Computed values

According to PBE0@PBE, AlGaN2 [P3m1] (-1.5% uniaxial strain along [1-100], other dimensions held) has a theoretical E$_{g}$ of 4.69 eV.
At the SCAN level, orthorhombic europium(II) hydride [Pnma] ((001)-plane biaxial strain: -1.5%) shows a total magnetic moment per atom of 2.33 Bohr magnetons per atom.
According to r2SCAN, rhombohedral Fe1 Nb1 Ni2 O6 [R3] has a max. atomic spin moment m$_{s}$ of 4.080 Bohr magnetons.
At the PBEsol level, B1 indium arsenide (remark: without LO-TO splitting) shows an ω$_{max}$(Γ) of 122 cm-1. As measured, InAs (zincblende, F-43m) has a highest zone-centre phonon of 217.4 cm⁻¹ (300 K, polarized micro-Raman).
According to r2SCAN, tetragonal titanium dioxide [P4$_{2}$/nmc] has a D$_{calc}$ of 4.494 g cm⁻³, a mean nearest-neighbour distance of 1.884 angstrom, a length of lattice vector a of 3.367 angstrom, a c of 5.206 angstrom and a mean distance between the titanium site and the 4 closest atoms of 1.884 angstrom. As measured, TiO2 (phase not stated) has a density of 4 g/cm³.
At the LDA+U level, cubic strontium cobaltite ((001)-plane biaxial strain: -3%) shows an average DOS within approximately ±0.2 eV of the Fermi level of 0.574 states/eV per atom, a spin polarization ratio near the Fermi energy of -68.41 % and a max. atomic spin moment m$_{s}$ of 2.130 Bohr magnetons. Experimentally, SrCoO3 (cubic perovskite, Pm-3m) has an ordered moment of 2.5 μB (single crystal, for Co, high-pressure synthesis).
At the PBE level, trigonal Bi2 In3 Sb1 [P3m1] (remark: doubtful) shows an average DOS within approximately ±0.2 eV of the Fermi level of 0.072 states/eV per atom.
According to PET-OMAD-S (machine-learned potential), Hf3Nb2CN4 [R-3m] (+5.4% shear strain between [1-100] and [0001]) has a strain energy of 19.90 meV atom⁻¹ and a shearing stress (τ) of 10.75 GPa.
At the PBE level, monoclinic ordered CsCl$_{0.5}$Br$_{0.5}$ [C2/m] ((001)-plane biaxial strain: -0.8%) shows a longest Br–X distance (X = first-shell neighbor) of 3.670 angstrom and a perpendicular strain ε$_{⊥}$ along the (001) normal of 0.655 %.
At the PBEsol level, monoclinic zirconium disulfide [P2$_{1}$/c] ((001)-plane biaxial strain: -2.4%) shows a length of lattice vector a of 5.899 angstrom, a cell length b of 6.194 angstrom, a c of 6.438 angstrom, a D$_{calc}$ of 4.433 g cm⁻³, a mean nearest-neighbour distance of 2.495 angstrom and a d$_{min}$(Zr–first shell) of 2.439 angstrom. As measured, unstrained ZrS2 (P-3m1) has a density of 3.82 g/cm³ (pycnometry).
According to PET-OMAD-S (machine-learned potential), orthorhombic ordered Mg$_{0.5}$Zn$_{0.5}$O [Cmmm] ((001)-plane biaxial strain: -0.8%) has a strain energy of 0.603 meV atom⁻¹ and a direction-averaged in-plane stress σ$_{ip}$ (positive for tension) of -0.955 GPa.
According to PBEsol, an isolated sheet of ordered In$_{0.5}$Ga$_{0.5}$Se has a mean nearest-neighbour distance of 2.556 angstrom, a thickness between the outermost atoms of 5.080 angstrom, a length of lattice vector a of 3.873 angstrom and a mean distance between the selenium site and the 3 closest atoms of 2.558 angstrom.
At the PBEsol level, hexagonal Ge1 Pt3 Si2 Ti3 [P-62m] ((0001) biaxial strain, ε$_{∥}$ = +2%, ε$_{⊥}$ = 0) shows a strain energy of 15.09 meV atom⁻¹ and a direction-averaged in-plane stress σ$_{ip}$ (positive for tension) of 8.205 GPa.
According to TPSS, orthorhombic Ag2 Ni1 Sn1 [Pmmn] has an average DOS within approximately ±0.2 eV of the Fermi level of 0.411 states/eV per atom.
At the r2SCAN level, monoclinic Al3 Cu4 [C2/m] ((001) biaxial strain, ε$_{∥}$ = +2%, ε$_{⊥}$ = 0) shows an average DOS within approximately ±0.2 eV of the Fermi level of 0.245 states/eV per atom, a strain energy of 8.442 meV atom⁻¹ and a direction-averaged in-plane stress σ$_{ip}$ (positive for tension) of 5.298 GPa.
According to LDA, a sheet of Ga4N3Cl3 (+1% uniaxial strain along a shortest lattice vector) has a theoretical E$_{g}$ of 2.24 eV.
At the revPBE level, tetragonal Cl1 Co2 N1 [P-4m2] (remark: doubtful: it includes the strain energy of another functional's geometry) shows an enthalpy of formation of 0.22 eV atom⁻¹.
At the PBE level, orthorhombic Pt1 Si1 Zr1 [Pnma] (shear strain of +3.6% between the [001] and [010] directions) shows a wavenumber of the lowest-lying optical phonon at the Brillouin zone centre (negative if imaginary) of 71.32 cm-1.
According to PET-MAD-S 1.6 (machine-learned potential), hexagonal As1 I2 Sr2 Tl1 [P-6m2] ((0001)-plane biaxial strain: +1.5%) has a wavenumber of the lowest-lying optical phonon at the Brillouin zone centre (negative if imaginary) of 32.96 cm-1.
According to PBEsol+D3, cubic rubidium fluorosilicate [Fm-3m] has a conduction-band effective mass of 0.51 m_0.
At the PBEsol level, trigonal Al2 Bi1 La1 O6 [P-3m1] (remark: without LO-TO splitting) shows an ω$_{max}$(Γ) of 858 cm-1.
At the PBE level, cubic yttrium orthoferrite [Pm-3m] shows a D$_{calc}$ of 5.968 g cm⁻³, a mean nearest-neighbour distance of 2.042 angstrom, a length of lattice vector a of 3.771 angstrom and a mean distance between the yttrium site and the 12 closest atoms of 2.667 angstrom. Experimentally, YFeO3 (perovskite, Pnma) has a density of 5.667 g/cm³ (from unit-cell volume).
According to PBE+D3(BJ), HfSn3Se8 [P2/m] has a cell volume per atom of 25.3 Å3/atom.
According to AM05, trigonal La2 O6 Sc1 Y1 [P3m1] has a theoretical E$_{g}$ of 3.28 eV.